Calculated properties

DFT-LDA gives TiVGe₂ (Pmmm, orthorhombic) a DOS within ~0.2 eV of EF of 0.727 states/eV per atom and a Fermi velocity averaged over the Fermi surface of 3.716 10⁵ m/s. PBE+D3(BJ) predicts that VTaSe₄ (P-6m2, hexagonal) (FM ordering) has a net magnetic moment μ of 0.17 μ_B/atom. DFT-LDA predicts that TaNbO5 (Pm) (-2% uniaxial strain along [001]) (remark: doubtful) has a CBM effective mass of 0.68 m₀. DFT-LDA gives rock-salt cadmium selenide (remark: doubtful) a DOS within ~0.2 eV of EF of 0.197 states/eV per atom. PET-MAD-S 1.6 (machine-learned potential) gives anti-NiAs-type niobium nitride an E − E(WC-type) of 32.12 meV per atom. DFT (PBE) predicts that zirconia (ZrO₂) (I4₁/amd, tetragonal) (same cell size and shape as NbO₂) has a theoretical minimum direct band gap of 3.572 eV. When unstrained ZrO2 (monoclinic, P21/c) is measured, the smallest direct gap is 5.3 eV (electron energy loss spectroscopy). PW91 gives SrCaCu₂O₄ (I4/mmm, tetragonal) (ε_biax = -0.5% in the (001) plane) a theoretical band gap of 0.00 eV. DFT (PBEsol) predicts that LiCuBi2S6 (R3) (-1.2% biaxial strain in the (0001) plane) has a volume of 20.8 Å³ per atom. r2SCAN meta-GGA predicts that lead iron tantalate (Pb₂FeTaO₆) (Fm-3m, cubic) (+3% uniaxial strain parallel to [111]) (remark: not the ground state) has an a-axis length of 8.038 Å, a ρ_calc of 9.565 g/cc, a mean NN distance of 2.157 Å, a d_min(Ta–first shell) of 1.990 Å, a longest center-to-vertex distance in the Ta coordination polyhedron of 1.990 Å and a strain averaged over the two transverse directions of -0.831 %. DFT (PBEsol) predicts that a sheet of VS2 (on the lattice of TaS2) has a mean NN distance of 2.390 Å, a thickness between the outermost atoms of 2.888 Å and a ⟨dNN⟩ (V site, 6-fold coordination) of 2.390 Å. PET-OMAD-S (machine-learned potential) gives Ba₂ZrSnO₆ (P4/mmm, tetragonal) (external pressure of 5 GPa) a volume of 13.9 Å³ per atom. revPBE predicts that CoRuNi (P3m1, trigonal) (remark: doubtful) has a DOS within ~0.4 eV of EF of 1.344 states/eV per atom and a maximum local spin moment of 1.551 μB. PBE+D3(BJ) gives TiCl4 (P2/c) a ⟨dNN⟩ (Ti site, 6-fold coordination) of 2.373 Å. SevenNet-l3i5 (machine-learned potential) gives C54-titanium disilicide (external pressure of 4 GPa) a volume of 13.8 Å³ per atom. Experimentally, TiSi2 (Fddd) at ambient pressure has a volume of 14.14 Å³/atom (diffraction). SevenNet-l3i5 (machine-learned potential) gives GeSi₃ (R3m, rhombohedral) (remark: without LO-TO splitting) an ω_max(Γ) of 439 cm-1. When Si0.75Ge0.25 (diamond-type random alloy, Fd-3m) is measured, the highest zone-centre phonon is 502 cm⁻¹ (film, 300 K, Raman scattering). DFT-LDA gives ZrSnSe₄ (P2/m, monoclinic) (same cell size and shape as ZrSnS₄) a DOS within ~0.2 eV of EF of 0.223 states/eV per atom. PW91 predicts that Ru₂NiAgAl₄ (R-3m, rhombohedral) has a DOS within ~0.2 eV of EF of 0.519 states/eV per atom. DFT (PBE) predicts that zinc-blende GaN (F-43m) has an a-axis length of 4.549 Å, a ρ_calc of 5.908 g/cc and a mean NN distance of 1.970 Å. Experiment gives it a = 4.5 Å (cubic) and a density of 6.095 g/cm³ (zincblende). DFT-LDA predicts that NbSSe (R3m) has a DOS within ~0.2 eV of EF of 0.891 states/eV per atom and a Fermi velocity averaged over the Fermi surface of 2.319 10⁵ m/s. DFT (PBEsol) predicts that HfTi₃Si₄ (Pmmm, orthorhombic) (-2.25% uniaxial strain parallel to [001]) has a DOS within ~0.2 eV of EF of 0.538 states/eV per atom, a ΔE vs. the undeformed cell of 4.264 meV per atom and a tension-positive uniaxial stress of -3.970 GPa. DFT (PBE) predicts that Sr₂ZrSnO₆ (C2/m, monoclinic) (ε_biax = -0.75% in the (001) plane) has a longest center-to-vertex distance in the Sn coordination polyhedron of 2.090 Å and a strain perpendicular to the (001) plane of 0.561 %. r2SCAN meta-GGA predicts that NaVO₂S (P4/mmm, tetragonal) (same cell size and shape as NaTaO₂S) (remark: doubtful) has a DOS within ~0.2 eV of EF of 0.111 states/eV per atom. DFT (PBEsol) predicts that CaPbF₄ (R-3m, rhombohedral) (ε_biax = -1% in the (0001) plane) has an εs of 15.0. DFT-LDA gives a freestanding sheet of BiSb₃S₆ (in-plane uniaxial ε = +2%, ⊥ shortest lattice translation, other dimensions kept constant) (remark: doubtful) an E_vac − E_CBM of 3.89 eV.